Computed values

CsTlO2 (R-3m) by r²SCAN+rVV10 -> formation energy from the elements -1.14 eV atom⁻¹
K2Ag2GeSe4 (Fddd) by r²SCAN+rVV10 -> formation energy from the elements -0.73 eV atom⁻¹
Li3FePtO5 (C2/m) by r²SCAN+U -> calculated density 6.28 g cm⁻³, energy above the lowest-energy combination of other phases 51 meV per atom
Ti2ZnGa (P4/mmm) by r2SCAN -> calculated density 6.17 g cm⁻³, energy above the lowest-energy combination of other phases 11 meV per atom, E_coh per atom 3.84 eV atom⁻¹, Fermi-level density of states 0.32 per eV per atom
FeBe (P63/mmc) by r2SCAN -> calculated density 5.56 g cm⁻³, energy above the lowest-energy combination of other phases 116 meV per atom, E_coh per atom 4.29 eV atom⁻¹, Fermi-level density of states 0.31 per eV per atom
LaPt2Ge2 (I4/mmm) by r2SCAN -> calculated density 11.30 g cm⁻³, energy above the lowest-energy combination of other phases 72 meV per atom, E_coh per atom 5.58 eV atom⁻¹, Fermi-level density of states 0.36 per eV per atom
A15 V3Co by PBEsol -> formation energy from the elements -0.23 eV atom⁻¹
La5Zn14 (Cmmm) by PBE -> formation energy from the elements -0.33 eV atom⁻¹
Sr2CuWO6 (I4/m) by r2SCAN -> maximum spin polarization of the current over all directions 0.0 %, largest altermagnetic splitting between spin-up and spin-down bands 0.00 eV, average altermagnetic spin splitting 0.000 eV
B2 TaRu (Pm-3m) by r2SCAN -> cell volume per atom 15.8 Å³/atom; vs experiment: volume = 16.19 Å³/atom (diffraction)
Na3AlTi2O6 (C2/m) by r2SCAN (remark: the magnetic order is undecided) -> magnetic moment per atom 0.17 Bohr magnetons per atom
BaY2O4 (Cmcm) by r2SCAN -> cell volume per atom 15.8 Å³/atom
B2 SrS by r²SCAN+rVV10 -> elastic shear modulus 26 GPa, elastic modulus (E) 69 GPa
AgMnO3 (P-1) by r²SCAN+U -> formation energy from the elements -1.15 eV atom⁻¹
calcite-type AlBO3 (R-3c) by AFQMC on cohesion (with the RPA's size correction) -> atomisation energy per atom calculated with AFQMC 6.60 eV atom⁻¹, fraction of the cohesive energy due to electron correlation 28 %
PtTl2 (I4/mcm) by r2SCAN -> incompressibility 75 GPa
LiFePt2 (P4/mmm) by PBE -> calculated density 13.74 g cm⁻³, energy above the lowest-energy combination of other phases 18 meV per atom, E_coh per atom 4.80 eV atom⁻¹, Fermi-level density of states 0.39 per eV per atom
RbIr2Si2 (I4/mmm) by r2SCAN -> cell volume per atom 21.8 Å³/atom
FeRhO3 (R3m) by r²SCAN+U -> formation energy from the elements -1.31 eV atom⁻¹
Ca3CoB (P4/nmm) by r2SCAN -> formation energy from the elements -0.16 eV atom⁻¹
Cu(OH)F (Pna21) by PBE0 -> theoretical energy band gap 4.87 eV
KY5Ag4O10 (P-3m1) by HSE06 -> theoretical energy band gap 3.93 eV
K4Au3 (I-43d) by PBE -> calculated density 4.81 g cm⁻³, E_coh per atom 2.06 eV atom⁻¹, Fermi-level density of states 0.76 per eV per atom
SrBC2Cl (P1) by r2SCAN -> incompressibility 53 GPa
BeMn3O4 (P-43m) by r²SCAN+U -> magnetic moment per atom 0.00 Bohr magnetons per atom
LiTlSnF6 (P312) by r²SCAN+rVV10 -> calculated density 5.03 g cm⁻³, energy above the lowest-energy combination of other phases 46 meV per atom, E_coh per atom 4.13 eV atom⁻¹
Fe4SiP (P-6) by r2SCAN -> calculated density 6.95 g cm⁻³, E_coh per atom 4.71 eV atom⁻¹, Fermi-level density of states 0.51 per eV per atom
SrHgPb (P63mc) by r2SCAN -> incompressibility 38 GPa
Li2CoTeO6 (P1) by r²SCAN+U (remark: the magnetic order is undecided) -> magnetic moment per atom 0.10 Bohr magnetons per atom
Be4CrO5 (P42/mmc) by PBE+U -> cell volume per atom 7.9 Å³/atom
NiMnFe2O6 (R3) by r²SCAN+U -> formation energy from the elements -1.64 eV atom⁻¹
CrPdPt (P4mm) by PBE -> magnetic moment per atom 0.00 Bohr magnetons per atom